Relaxed structures from a DFT study of Se on O's site in HfZrO4 (Cmmm)

They can include metastable forms and reference structures, such as a clean host or a free molecule. Learned potentials proposed many of the starting structures, and made any amorphous part.

A periodic cell (Hf12O47SeZr12, charge +3, atomic moments summing to 0.7 μB), relaxed in r2SCAN with forces of up to 0.15 eV/Å left:
72
Lattice="6.855 -6.8707 0 -6.855 -6.8707 0 0 0 -9.7154" pbc="T T T"
O -4.851 -6.906 -9.693
O 1.967 -7.177 -9.565
Se -0.695 -11.11 -8.097
Zr 1.291 -9.166 -8.099
O 3.385 -9.079 -8.097
O -3.365 -9.038 -8.097
O -0.296 -8.01 -8.097
Zr -3.473 -6.941 -8.097
Zr 3.516 -6.823 -8.096
O 0.013 -5.446 -8.096
O -3.429 -4.812 -8.096
O 3.286 -4.799 -8.097
Zr 0.059 -3.367 -8.097
O -0.081 -1.204 -8.097
O 1.968 -7.176 -6.626
O -4.85 -6.906 -6.5
O -2.162 -6.79 -6.451
Hf -0.126 -6.726 -6.452
O -1.271 -3.439 -6.472
O 1.345 -3.344 -6.466
O 1.5 -10.203 -6.384
O 4.737 -6.868 -6.445
Hf -3.266 -3.627 -6.403
Hf 3.383 -3.463 -6.448
O -1.398 -10.572 -6.328
Hf -0.041 -0.153 -6.328
O 0.03 -12.437 -4.89
Zr 0.052 -10.288 -4.853
O 3.524 -9.047 -4.876
O -0.1 -8.193 -4.921
Zr 3.318 -6.972 -4.856
O 3.279 -4.848 -4.874
O -3.397 -9.051 -4.846
Zr -3.504 -6.953 -4.835
O 0.034 -5.553 -4.799
O -3.413 -4.832 -4.802
Zr 0.049 -3.473 -4.815
O -0.054 -1.34 -4.789
Hf -0.086 -13.638 -3.238
O -1.309 -10.384 -3.239
O 1.374 -10.29 -3.239
Hf -0.084 -6.973 -3.239
O 2.008 -7.043 -3.239
O -4.848 -6.914 -3.238
O -2.143 -6.933 -3.239
O 4.677 -6.86 -3.238
Hf 3.467 -3.559 -3.239
O -1.31 -3.474 -3.239
Hf -3.391 -3.444 -3.239
O 1.381 -3.403 -3.238
O 0.033 -5.551 -1.678
O -3.411 -4.833 -1.677
Zr 0.048 -3.473 -1.662
O -0.059 -1.34 -1.687
O 0.032 -12.437 -1.587
Zr 0.051 -10.286 -1.626
O -3.396 -9.052 -1.632
O 3.525 -9.048 -1.601
O -0.097 -8.193 -1.556
Zr -3.504 -6.954 -1.642
Zr 3.317 -6.973 -1.62
O 3.28 -4.848 -1.603
O -1.397 -10.57 -0.15
O 1.501 -10.207 -0.095
Hf -3.266 -3.629 -0.076
Hf -0.042 -0.151 -0.15
O 4.736 -6.866 -0.032
O -2.162 -6.79 -0.026
Hf -0.127 -6.723 -0.026
Hf 3.383 -3.464 -0.03
O -1.271 -3.442 -0.005
O 1.345 -3.344 -0.011

A periodic cell (Hf12O47SeZr12, charge +6), relaxed in r2SCAN with forces of up to 0.25 eV/Å left:
72
Lattice="6.855 -6.8707 0 -6.855 -6.8707 0 0 0 -9.7154" pbc="T T T"
O 1.367 -10.406 -9.696
O -2.096 -6.88 -9.701
O -1.34 -10.54 -9.493
O 4.821 -6.622 -9.415
Zr 0.242 -9.962 -8.084
O -3.406 -8.977 -8.098
O 3.346 -9.031 -8.094
O 0.41 -8.022 -8.091
Zr 2.85 -7.154 -8.084
Zr -3.424 -6.843 -8.095
O 0.012 -5.519 -8.096
Se 5.193 -5.39 -8.133
O -3.375 -4.768 -8.098
O 3.546 -4.846 -8.097
Zr -0.001 -3.45 -8.095
O -0.002 -1.246 -8.099
O 4.799 -6.638 -6.8
O -1.326 -10.465 -6.67
O 1.371 -10.41 -6.487
O -4.796 -6.871 -6.474
O -2.103 -6.88 -6.488
O -1.302 -3.418 -6.468
O 1.372 -3.387 -6.482
Hf -3.455 -10.119 -6.387
Hf -0.087 -6.763 -6.399
Hf -3.357 -3.5 -6.437
O 2.02 -6.769 -6.339
Hf 0.113 -0.309 -6.301
O -0.051 -12.512 -4.966
Zr 0.001 -10.384 -4.862
O 3.489 -8.91 -4.927
O -0.049 -8.27 -4.94
O 3.486 -4.707 -4.907
O -3.37 -8.935 -4.816
Zr -3.416 -6.795 -4.817
Zr 3.435 -6.793 -4.818
O -0.024 -5.609 -4.769
O -3.398 -4.716 -4.812
Zr 0.025 -3.547 -4.813
O -0.009 -1.402 -4.735
Hf 0 -13.654 -3.24
O -1.299 -10.411 -3.232
Hf -3.396 -10.325 -3.238
O 1.332 -10.338 -3.237
Hf 3.465 -10.181 -3.24
Hf -0.021 -7.061 -3.24
O -2.068 -6.898 -3.243
O 2.114 -6.878 -3.245
O -4.781 -6.809 -3.236
O 4.775 -6.793 -3.233
O 1.388 -3.501 -3.238
O -1.334 -3.447 -3.243
O -0.009 -1.409 -1.758
O -3.358 -8.936 -1.658
Zr -3.399 -6.793 -1.663
Zr 3.411 -6.795 -1.671
O -0.019 -5.614 -1.703
O -3.397 -4.714 -1.662
Zr 0.011 -3.552 -1.67
Zr 0.027 -10.393 -1.621
O 3.486 -8.909 -1.552
O 3.472 -4.708 -1.569
O -0.031 -12.52 -1.508
O -0.047 -8.278 -1.53
Hf 0.137 -0.329 -0.187
Hf -3.473 -10.119 -0.09
Hf -0.079 -6.768 -0.072
O 2.029 -6.769 -0.122
O -4.781 -6.884 -0.01
Hf -3.362 -3.495 -0.038
O -1.305 -3.414 -0.01
O 1.363 -3.372 -0.003

A periodic cell (Hf12O47SeZr12, charge +5, atomic moments summing to 0.8 μB), relaxed in r2SCAN with forces of up to 0.22 eV/Å left:
72
Lattice="6.855 -6.8707 0 -6.855 -6.8707 0 0 0 -9.7154" pbc="T T T"
O -4.861 -6.901 -9.7
O 1.308 -3.322 -9.712
O -1.37 -10.53 -9.518
O 1.979 -7.191 -9.527
Se -0.55 -11.052 -8.098
O -3.414 -9.012 -8.097
Zr 1.439 -8.956 -8.1
O 3.491 -9.049 -8.098
O -0.303 -8.039 -8.097
Zr -3.488 -6.926 -8.097
Zr 3.596 -6.773 -8.096
O -0.002 -5.454 -8.096
O -3.45 -4.798 -8.097
O 3.328 -4.775 -8.097
Zr -0.03 -3.379 -8.098
O -0.112 -1.21 -8.1
O -1.371 -10.536 -6.679
O 1.98 -7.19 -6.666
O 1.446 -10.202 -6.478
O -4.861 -6.9 -6.496
O -2.175 -6.761 -6.45
Hf -0.157 -6.725 -6.455
Hf 3.294 -3.431 -6.463
O 1.308 -3.32 -6.484
O 4.773 -6.832 -6.443
Hf -3.282 -3.644 -6.394
O -1.288 -3.464 -6.44
Hf -0.025 -0.239 -6.296
O -0.012 -12.426 -4.942
O -3.344 -9.056 -4.86
O 3.482 -9.045 -4.89
O -0.118 -8.229 -4.938
Zr 3.323 -6.963 -4.856
O 3.338 -4.826 -4.914
Zr 0.078 -10.292 -4.847
Zr -3.506 -6.944 -4.828
O 0.055 -5.577 -4.8
O -3.46 -4.822 -4.792
Zr 0.051 -3.5 -4.8
O -0.053 -1.36 -4.735
Hf -0.092 -13.608 -3.236
O -1.279 -10.412 -3.24
O 1.339 -10.274 -3.24
Hf -0.085 -6.986 -3.24
O 2.014 -7.034 -3.239
O -4.862 -6.894 -3.24
O -2.14 -6.925 -3.24
O 4.67 -6.854 -3.239
Hf 3.478 -3.557 -3.24
O -1.317 -3.498 -3.24
Hf -3.366 -3.429 -3.239
O 1.402 -3.441 -3.24
Zr -3.507 -6.945 -1.651
O 0.055 -5.578 -1.678
O -3.457 -4.823 -1.688
Zr 0.051 -3.5 -1.68
O -0.056 -1.363 -1.744
Zr 0.074 -10.29 -1.633
O -3.343 -9.057 -1.62
O 3.481 -9.046 -1.588
Zr 3.324 -6.963 -1.622
O 3.336 -4.826 -1.566
O -0.01 -12.422 -1.536
O -0.117 -8.227 -1.54
Hf -0.025 -0.239 -0.19
Hf -3.281 -3.648 -0.086
O 1.445 -10.206 -0.001
O -2.176 -6.76 -0.029
O 4.772 -6.829 -0.036
Hf -0.158 -6.723 -0.021
O -1.288 -3.467 -0.039
Hf 3.295 -3.432 -0.015

A periodic cell (Hf12O47SeZr12, charge +6), relaxed in r2SCAN with forces of up to 0.38 eV/Å left:
72
Lattice="6.855 -6.8707 0 -6.855 -6.8707 0 0 0 -9.7154" pbc="T T T"
O 4.825 -6.855 -9.712
O -1.414 -3.425 -9.71
O 1.258 -10.401 -9.522
O -4.758 -6.79 -9.511
Zr -0.377 -9.949 -8.195
Zr -3.015 -7.131 -8.193
O -3.251 -9.072 -8.124
O 3.377 -8.992 -8.097
O -0.281 -8.036 -8.135
Zr 3.409 -6.849 -8.121
O -0.01 -5.508 -8.12
O -3.604 -4.837 -8.101
O 3.35 -4.777 -8.122
Zr 0.004 -3.447 -8.125
O -0.005 -1.248 -8.088
Se 1.583 -12.102 -7.848
O 1.337 -10.668 -6.765
O -4.893 -6.562 -6.73
O -1.371 -10.451 -6.521
O 2.066 -6.869 -6.506
O 4.741 -6.91 -6.472
O -2.078 -6.784 -6.457
Hf 3.354 -3.509 -6.464
O 1.307 -3.414 -6.489
O -1.339 -3.345 -6.479
Hf 3.551 -10.105 -6.386
Hf 0.039 -6.782 -6.448
Hf -0.188 -0.362 -6.277
O -0.021 -12.522 -4.975
O 0.012 -8.292 -4.972
O -3.473 -8.924 -4.949
O -3.456 -4.71 -4.942
Zr -0.133 -10.399 -4.825
O 3.34 -8.939 -4.834
Zr -3.351 -6.811 -4.811
Zr 3.348 -6.793 -4.823
O -0.013 -5.624 -4.806
O 3.386 -4.718 -4.833
Zr 0.017 -3.567 -4.809
O -0.005 -1.432 -4.715
O 1.28 -10.407 -3.299
Hf 3.378 -10.341 -3.262
O -4.778 -6.808 -3.294
O 4.774 -6.821 -3.271
O -1.405 -3.504 -3.268
Hf -0.006 -13.669 -3.248
O -1.355 -10.34 -3.232
Hf -3.491 -10.188 -3.249
Hf 0.008 -7.056 -3.248
O -2.114 -6.887 -3.229
O 2.058 -6.903 -3.231
O 1.315 -3.449 -3.229
O 3.355 -8.952 -1.674
Zr 3.457 -6.809 -1.667
O 0.009 -5.598 -1.727
O 3.372 -4.733 -1.694
Zr -0.085 -3.539 -1.673
O -0.006 -1.393 -1.728
Zr 0.045 -10.378 -1.623
O -3.505 -8.934 -1.584
O 0.044 -8.266 -1.562
Zr -3.523 -6.815 -1.639
O -3.537 -4.709 -1.59
O 0.075 -12.5 -1.546
Hf -0.024 -0.276 -0.167
O -1.419 -10.413 -0.088
Hf 3.41 -10.135 -0.1
O -2.032 -6.797 -0.149
Hf 0.085 -6.759 -0.096
Hf 3.317 -3.519 -0.078
O 2.108 -6.878 -0.022
O 1.273 -3.395 -0.034

A periodic cell (Hf12O47SeZr12, charge +4), relaxed in r2SCAN with forces of up to 0.19 eV/Å left:
72
Lattice="6.855 -6.8707 0 -6.855 -6.8707 0 0 0 -9.7154" pbc="T T T"
O 1.254 -10.426 -9.654
O 4.888 -6.829 -9.655
O -4.764 -6.749 -9.653
O 1.266 -3.493 -9.703
O -1.418 -10.249 -9.636
Zr 3.392 -6.842 -8.158
Zr -0.235 -3.564 -8.183
O 0.17 -1.423 -8.182
Zr -0.038 -10.104 -8.069
O 3.365 -8.921 -8.087
O 0.102 -8.153 -8.085
Zr -3.212 -6.726 -8.136
O -0.026 -5.581 -8.13
O -3.299 -4.673 -8.12
O 3.42 -4.703 -8.141
O -3.757 -8.852 -7.911
Se -0.363 -12.982 -6.59
O 1.293 -10.367 -6.479
Hf 3.359 -10.257 -6.476
O -1.397 -10.182 -6.461
O -1.949 -6.885 -6.49
Hf 0.104 -6.804 -6.461
O 2.161 -6.777 -6.479
O -4.549 -6.561 -6.486
O 4.814 -6.63 -6.491
Hf 3.461 -3.562 -6.476
O -1.402 -3.364 -6.481
O 1.243 -3.435 -6.493
Hf 1.29 -1.37 -6.49
O -3.75 -8.859 -5.043
O -0.182 -12.355 -4.943
O 3.364 -8.92 -4.872
O 0.099 -8.158 -4.879
Zr -0.025 -10.168 -4.809
Zr 3.401 -6.836 -4.786
Zr -3.202 -6.72 -4.833
O -0.021 -5.589 -4.816
O -3.312 -4.668 -4.831
O 3.429 -4.699 -4.806
Zr -0.222 -3.562 -4.784
O 0.198 -1.468 -4.794
Hf -6.782 -6.903 -3.326
O 4.835 -6.885 -3.274
O -4.728 -6.744 -3.324
O 1.281 -3.535 -3.269
O 1.27 -10.361 -3.22
O -1.417 -10.197 -3.249
Hf 3.349 -10.218 -3.204
O -2.025 -6.928 -3.177
Hf 0.06 -6.946 -3.191
O 2.136 -6.811 -3.195
O -1.419 -3.399 -3.171
Hf 3.315 -3.329 -3.24
O 0.106 -1.371 -1.729
O -0.011 -12.5 -1.643
Zr -0.121 -10.389 -1.587
O -3.576 -8.907 -1.611
O 3.364 -8.897 -1.603
O 0.081 -8.26 -1.598
Zr -3.474 -6.789 -1.629
Zr 3.55 -6.777 -1.621
O 0 -5.598 -1.63
O -3.47 -4.695 -1.618
O 3.431 -4.654 -1.616
Zr 0.015 -3.539 -1.644
Hf 0.079 -0.224 -0.17
O -2.029 -6.918 -0.069
Hf 0.058 -6.9 -0.058
O -1.416 -3.365 -0.09
Hf 3.338 -10.239 -0.024
O 2.139 -6.799 -0.04
Hf 3.31 -3.349 -0.001

A periodic cell (Hf12O47SeZr12, charge +1, atomic moments summing to 0.7 μB), relaxed in r2SCAN with forces of up to 0.64 eV/Å left:
72
Lattice="6.855 -6.8707 0 -6.855 -6.8707 0 0 0 -9.7154" pbc="T T T"
O 1.328 -10.183 -9.71
O -1.352 -10.148 -9.712
Se -0.152 -12.315 -8.088
Zr 0.023 -9.812 -8.127
O -3.44 -8.956 -8.116
O 3.397 -8.965 -8.115
O -0.087 -7.903 -8.111
Zr -3.438 -6.851 -8.107
Zr 3.428 -6.861 -8.108
O 0.02 -5.474 -8.101
O -3.48 -4.742 -8.106
O 3.466 -4.742 -8.104
Zr -0.011 -3.467 -8.11
O 0.008 -1.392 -8.119
Hf -3.428 -10.261 -6.486
Hf 3.408 -10.273 -6.487
O 1.328 -10.175 -6.52
O -1.355 -10.13 -6.509
O -4.815 -6.967 -6.483
O 4.78 -7.007 -6.473
O -2.101 -6.801 -6.486
O 2.068 -6.827 -6.498
O -1.351 -3.387 -6.474
O 1.324 -3.374 -6.464
Hf -0.012 -6.749 -6.425
Hf 0.001 -0.39 -6.334
O -0.013 -12.479 -4.939
Zr -0.021 -10.361 -4.911
O 3.404 -8.977 -4.851
O -0.005 -8.193 -4.912
Zr -3.441 -6.859 -4.865
Zr 3.41 -6.864 -4.864
O -3.485 -4.748 -4.898
O 3.455 -4.749 -4.904
O -3.446 -8.971 -4.845
O -0.018 -5.559 -4.796
Zr -0.015 -3.507 -4.831
O -0.022 -1.416 -4.656
Hf -0.019 -13.629 -3.253
O -1.34 -10.329 -3.257
O 1.302 -10.326 -3.255
Hf 3.392 -10.312 -3.253
O -2.097 -6.889 -3.251
O 2.065 -6.888 -3.252
O -4.788 -6.804 -3.251
O -1.388 -3.51 -3.251
O 1.354 -3.514 -3.252
Hf 3.424 -3.445 -3.253
Hf -0.014 -6.998 -3.247
O 4.752 -6.809 -3.249
O -0.015 -1.409 -1.827
O -3.444 -8.975 -1.653
O -0.015 -5.555 -1.71
Zr -0.013 -3.497 -1.674
O -0.017 -12.469 -1.565
Zr -0.022 -10.352 -1.613
O 3.407 -8.98 -1.649
O -0.009 -8.189 -1.58
Zr -3.441 -6.863 -1.638
Zr 3.406 -6.866 -1.637
O 3.456 -4.752 -1.605
O -3.485 -4.75 -1.611
Hf -0.001 -0.35 -0.167
Hf -0.012 -6.728 -0.071
Hf -3.43 -10.274 -0.017
Hf 3.413 -10.284 -0.018
O -4.812 -6.952 -0.017
O 4.778 -6.992 -0.03
O -2.102 -6.792 -0.015
O 2.067 -6.819 -0.002
O -1.351 -3.409 -0.03
O 1.327 -3.401 -0.037

A periodic cell (Hf12O47SeZr12, charge +1, atomic moments summing to 0.8 μB), relaxed in r2SCAN with forces of up to 0.23 eV/Å left:
72
Lattice="6.855 -6.8707 0 -6.855 -6.8707 0 0 0 -9.7154" pbc="T T T"
O 1.357 -10.29 -9.686
O -1.335 -10.198 -9.687
O -4.789 -6.907 -9.707
O 2.097 -6.835 -9.703
O -1.321 -3.383 -9.714
Se -0.835 -12.314 -8.143
Zr 0.155 -9.969 -8.053
O 3.362 -8.957 -8.082
O -3.424 -8.934 -8.102
O -0.043 -8.038 -8.102
Zr -3.372 -6.826 -8.107
Zr 3.522 -6.824 -8.144
O 0.028 -5.512 -8.099
O -3.413 -4.727 -8.111
O 3.251 -4.695 -8.094
Zr 0.062 -3.473 -8.091
O 0.084 -1.365 -8.079
O 1.359 -10.299 -6.457
Hf -3.415 -10.233 -6.473
O -4.755 -6.881 -6.487
O 2.114 -6.851 -6.522
O -2.055 -6.833 -6.473
Hf -3.389 -3.408 -6.477
O -1.321 -3.406 -6.484
O -1.344 -10.082 -6.445
O 4.838 -7.039 -6.433
Hf 0.039 -6.801 -6.44
O 1.337 -3.351 -6.429
Hf 0.114 -0.295 -6.323
O 0.001 -12.469 -4.939
Zr -0.045 -10.344 -4.861
O 0.044 -8.203 -4.88
Zr 3.416 -6.871 -4.874
O -3.419 -4.761 -4.892
O 3.475 -4.749 -4.904
O -3.457 -8.967 -4.813
O 3.416 -8.988 -4.844
Zr -3.392 -6.858 -4.847
O 0.005 -5.568 -4.824
Zr -0.013 -3.503 -4.826
O 0.026 -1.388 -4.705
O 2.073 -6.881 -3.277
O 4.771 -6.819 -3.256
Hf -0.014 -13.633 -3.231
O -1.338 -10.352 -3.216
O 1.31 -10.388 -3.233
Hf 3.392 -10.338 -3.248
Hf 0.007 -6.968 -3.239
O -2.069 -6.882 -3.231
O -4.77 -6.78 -3.245
O -1.373 -3.489 -3.242
O 1.354 -3.529 -3.241
Hf 3.42 -3.467 -3.233
O 0.028 -1.399 -1.803
O 3.333 -9.009 -1.679
O 0.015 -5.571 -1.661
Zr -0.018 -3.503 -1.658
Zr 0.001 -10.357 -1.586
O -3.435 -8.972 -1.65
O 0.032 -8.216 -1.59
Zr -3.435 -6.854 -1.627
Zr 3.411 -6.888 -1.649
O -3.416 -4.753 -1.587
O 3.456 -4.76 -1.572
O -0.014 -12.487 -1.522
O 4.749 -7.234 -0.148
Hf 0.043 -0.344 -0.129
Hf -3.438 -10.248 0
Hf 3.462 -10.245 -0.013
O -2.065 -6.831 -0.019
Hf 0.025 -6.8 -0.042
O 1.329 -3.35 -0.048

A periodic cell (Hf12O47SeZr12, charge +3, atomic moments summing to 0.7 μB), relaxed in r2SCAN with forces of up to 0.16 eV/Å left:
72
Lattice="6.855 -6.8707 0 -6.855 -6.8707 0 0 0 -9.7154" pbc="T T T"
O 4.856 -6.844 -9.677
O 1.268 -3.565 -9.706
Hf 3.299 -3.364 -9.713
O 1.252 -10.419 -9.645
O -1.429 -10.246 -9.645
O -4.758 -6.746 -9.632
Zr 3.384 -6.843 -8.163
Zr -0.245 -3.606 -8.18
O 0.176 -1.532 -8.245
Zr -0.065 -10.114 -8.07
O 3.377 -8.928 -8.09
O 0.091 -8.159 -8.096
Zr -3.195 -6.736 -8.122
O -0.001 -5.609 -8.103
O -3.303 -4.682 -8.115
O 3.411 -4.698 -8.126
O -3.755 -8.856 -7.93
Se -0.367 -12.888 -6.887
O 4.833 -6.59 -6.566
O 1.292 -10.354 -6.49
Hf 3.353 -10.26 -6.47
O -1.416 -10.121 -6.452
O -1.943 -6.879 -6.473
O 2.175 -6.798 -6.467
O -4.532 -6.575 -6.493
Hf 3.452 -3.535 -6.465
O -1.407 -3.411 -6.474
O 1.245 -3.407 -6.487
Hf 1.235 -1.329 -6.54
Hf 0.114 -6.863 -6.432
O -3.743 -8.855 -5.029
O 3.406 -8.914 -4.887
O 0.094 -8.181 -4.862
O 0.158 -1.439 -4.854
Zr -0.036 -10.273 -4.806
Zr 3.47 -6.822 -4.805
Zr -3.22 -6.732 -4.821
O -0.005 -5.593 -4.82
O -3.364 -4.672 -4.819
O 3.447 -4.69 -4.801
Zr -0.195 -3.564 -4.788
O -0.145 -12.295 -4.671
Hf -6.782 -6.882 -3.344
O -4.713 -6.796 -3.301
O 1.285 -3.499 -3.272
O 1.285 -10.27 -3.195
Hf -3.524 -10.184 -3.232
Hf 3.347 -10.203 -3.208
O -1.429 -10.137 -3.219
Hf 0.069 -6.969 -3.2
O -2.024 -6.917 -3.172
O 4.829 -6.935 -3.245
O 2.154 -6.819 -3.238
O -1.414 -3.402 -3.184
O 0.094 -1.373 -1.664
O -0.001 -12.48 -1.622
Zr -0.11 -10.382 -1.595
O -3.583 -8.908 -1.59
O 3.367 -8.902 -1.587
O 0.087 -8.246 -1.58
Zr -3.485 -6.79 -1.618
Zr 3.531 -6.783 -1.632
O 0.016 -5.593 -1.647
O -3.489 -4.695 -1.63
O 3.431 -4.658 -1.629
Zr 0.015 -3.512 -1.64
O -2.026 -6.899 -0.069
Hf 0.058 -6.88 -0.061
O -1.427 -3.433 -0.091
Hf 0.062 -0.187 -0.135
Hf 3.33 -10.249 -0.024
O 2.13 -6.794 -0.045

A periodic cell (Hf12O47SeZr12, charge +6), relaxed in r2SCAN with forces of up to 0.19 eV/Å left:
72
Lattice="6.855 -6.8707 0 -6.855 -6.8707 0 0 0 -9.7154" pbc="T T T"
O 1.283 -3.441 -9.678
Hf 3.337 -3.346 -9.709
O -1.37 -10.258 -9.574
O -4.775 -6.763 -9.635
O 4.876 -6.836 -9.609
Zr 0.136 -9.989 -8.176
Zr 3.32 -6.883 -8.187
O -0.058 -5.531 -8.156
O 3.398 -4.751 -8.175
Zr -0.264 -3.519 -8.193
O 3.298 -8.951 -8.07
O 0.106 -8.079 -8.063
Zr -3.207 -6.71 -8.138
O -3.267 -4.673 -8.143
O 0.149 -1.352 -8.078
O -3.699 -8.911 -7.871
O -1.301 -10.832 -6.581
Se -0.664 -12.529 -6.493
O 1.274 -10.469 -6.506
Hf 3.384 -10.302 -6.473
O -1.969 -6.856 -6.48
Hf 0.074 -6.693 -6.461
O 2.141 -6.702 -6.476
O -4.601 -6.554 -6.495
Hf 3.336 -3.698 -6.476
O 1.265 -3.499 -6.497
O -1.402 -3.378 -6.469
Hf 1.398 -1.423 -6.53
O 4.811 -6.608 -6.429
O -3.687 -8.917 -5.102
O -0.186 -12.346 -4.873
O 3.275 -8.949 -4.892
O 0.087 -8.144 -4.932
O 0.189 -1.393 -4.937
Zr -3.235 -6.72 -4.826
O -0.028 -5.557 -4.779
O -3.32 -4.676 -4.808
O 3.44 -4.738 -4.774
Zr -0.207 -3.528 -4.779
Zr 0.173 -10.114 -4.727
Zr 3.297 -6.877 -4.739
Hf -3.493 -10.186 -3.251
O -1.359 -10.175 -3.33
O 4.811 -6.936 -3.303
O -4.754 -6.79 -3.326
O 1.313 -3.456 -3.292
Hf 0.051 -0.106 -3.308
O 1.309 -10.338 -3.153
Hf 3.416 -10.214 -3.184
Hf 0.01 -6.951 -3.179
O -2.055 -6.944 -3.186
O -1.379 -3.335 -3.17
O 2.102 -6.828 -3.143
O -0.014 -5.577 -1.653
O 0.106 -1.368 -1.699
O -0.051 -12.515 -1.647
Zr -0.195 -10.413 -1.599
O -3.529 -8.918 -1.607
O 3.405 -8.889 -1.6
O 0.022 -8.26 -1.584
Zr -3.5 -6.797 -1.627
Zr 3.583 -6.771 -1.615
O -3.438 -4.7 -1.626
O 3.497 -4.641 -1.625
Zr 0.082 -3.525 -1.642
Hf 3.387 -10.235 -0.054
O -2.047 -6.919 -0.071
Hf 0.029 -6.857 -0.083
O 2.12 -6.811 -0.064
O -1.388 -3.315 -0.111
Hf 0.069 -0.221 -0.138
O 1.285 -10.403 -0.014

A periodic cell (Hf12O47SeZr12, charge +5, atomic moments summing to 0.8 μB), relaxed in r2SCAN with forces of up to 0.34 eV/Å left:
72
Lattice="6.855 -6.8707 0 -6.855 -6.8707 0 0 0 -9.7154" pbc="T T T"
O 1.261 -10.418 -9.674
O 1.266 -3.447 -9.689
O -1.408 -10.247 -9.631
O -4.77 -6.761 -9.644
O 4.889 -6.835 -9.633
Zr 3.351 -6.858 -8.18
O 3.432 -4.726 -8.153
Zr -0.246 -3.546 -8.186
Zr -0.003 -10.037 -8.102
O 3.349 -8.927 -8.08
O 0.112 -8.108 -8.074
Zr -3.211 -6.711 -8.138
O -0.046 -5.556 -8.147
O -3.288 -4.672 -8.132
O 0.166 -1.366 -8.096
O -3.733 -8.876 -7.892
Se -0.428 -12.937 -6.528
O 1.288 -10.418 -6.499
O -1.359 -10.301 -6.492
Hf 3.36 -10.27 -6.477
O -1.963 -6.868 -6.486
Hf 0.09 -6.745 -6.462
O 2.156 -6.742 -6.478
O 4.83 -6.651 -6.465
O -4.586 -6.554 -6.486
Hf 3.486 -3.621 -6.474
O 1.261 -3.486 -6.495
O -1.403 -3.374 -6.479
Hf 1.408 -1.445 -6.5
O -3.728 -8.879 -5.072
O -0.19 -12.369 -4.921
O 3.339 -8.928 -4.883
O 0.101 -8.143 -4.904
O 0.197 -1.42 -4.885
Zr 0.005 -10.139 -4.81
Zr 3.343 -6.854 -4.755
Zr -3.213 -6.709 -4.825
O -0.033 -5.574 -4.797
O -3.314 -4.668 -4.824
O 3.445 -4.722 -4.794
Zr -0.224 -3.55 -4.781
O -1.404 -10.192 -3.275
O 4.827 -6.905 -3.285
O -4.739 -6.766 -3.325
O 1.285 -3.488 -3.284
Hf 0.067 -0.069 -3.303
O 1.272 -10.361 -3.223
Hf -3.526 -10.203 -3.239
Hf 3.356 -10.218 -3.2
Hf 0.037 -6.951 -3.185
O -2.039 -6.934 -3.179
O 2.12 -6.819 -3.168
O -1.412 -3.37 -3.17
O 0.104 -1.375 -1.719
O -0.02 -12.515 -1.639
Zr -0.126 -10.394 -1.597
O -3.56 -8.914 -1.611
O 3.368 -8.893 -1.605
O 0.06 -8.259 -1.594
Zr -3.486 -6.795 -1.629
Zr 3.57 -6.78 -1.616
O -0.004 -5.589 -1.639
O -3.464 -4.697 -1.621
O 3.432 -4.655 -1.62
Zr 0.029 -3.537 -1.644
Hf 0.079 -0.234 -0.159
O -2.04 -6.918 -0.069
Hf 0.042 -6.884 -0.071
O 2.129 -6.804 -0.051
O -1.409 -3.332 -0.095
Hf 3.345 -10.235 -0.036
Hf 3.322 -3.35 -0.003

A periodic cell (Hf12O47SeZr12, charge +2), relaxed in r2SCAN with forces of up to 0.16 eV/Å left:
72
Lattice="6.855 -6.8707 0 -6.855 -6.8707 0 0 0 -9.7154" pbc="T T T"
O -4.856 -6.859 -9.708
O 2.054 -6.758 -9.676
Se -0.894 -12.17 -8.102
Zr 0.268 -9.892 -8.093
O 3.275 -9.069 -8.099
O -3.491 -9.037 -8.098
O 0.01 -7.978 -8.099
Zr 3.365 -7.069 -8.099
Zr -3.483 -6.883 -8.099
O -0.064 -5.472 -8.099
O 4.145 -4.91 -8.1
O -3.376 -4.792 -8.099
Zr 0.113 -3.432 -8.099
O 0.074 -1.309 -8.099
O 1.4 -10.363 -6.473
O -1.278 -10 -6.464
O -4.855 -6.86 -6.489
O -2.13 -6.88 -6.476
O 2.055 -6.757 -6.522
O 1.43 -3.49 -6.475
O -1.283 -3.37 -6.479
Hf -3.309 -10.191 -6.397
O 4.707 -7.175 -6.434
Hf -0.058 -6.748 -6.438
Hf -3.344 -3.495 -6.45
Hf -0.063 -0.25 -6.337
O -0.077 -12.451 -4.915
Zr 0.019 -10.312 -4.871
O 3.374 -9.014 -4.858
O 0.066 -8.169 -4.895
Zr 3.377 -6.896 -4.859
O -3.385 -4.776 -4.858
O 3.541 -4.763 -4.909
O -3.437 -8.986 -4.821
Zr -3.471 -6.852 -4.845
O -0.053 -5.543 -4.809
Zr 0.042 -3.486 -4.83
O 0.015 -1.378 -4.728
Hf -0.051 -13.639 -3.241
O -1.309 -10.297 -3.239
O 1.353 -10.349 -3.24
Hf -0.032 -6.955 -3.242
O -2.118 -6.917 -3.241
O 2.05 -6.85 -3.242
O 4.728 -6.867 -3.241
O -4.814 -6.802 -3.243
O -1.325 -3.452 -3.241
O 1.401 -3.526 -3.241
Hf 3.468 -3.52 -3.242
Hf -3.415 -3.422 -3.241
O 0.016 -1.379 -1.756
O -3.44 -8.986 -1.663
O -0.051 -5.544 -1.672
Zr 0.043 -3.488 -1.651
O -0.076 -12.452 -1.568
Zr 0.019 -10.314 -1.604
O 3.372 -9.014 -1.625
O 0.066 -8.169 -1.587
Zr -3.475 -6.853 -1.638
Zr 3.374 -6.895 -1.623
O -3.387 -4.776 -1.625
O 3.54 -4.763 -1.575
Hf -3.309 -10.191 -0.085
Hf -0.065 -0.253 -0.146
O 1.398 -10.364 -0.004
O -1.282 -9.998 -0.019
O 4.707 -7.175 -0.05
O -2.132 -6.882 -0.007
Hf -0.061 -6.751 -0.045
Hf -3.346 -3.495 -0.033
O 1.43 -3.489 -0.008
O -1.284 -3.37 -0.003
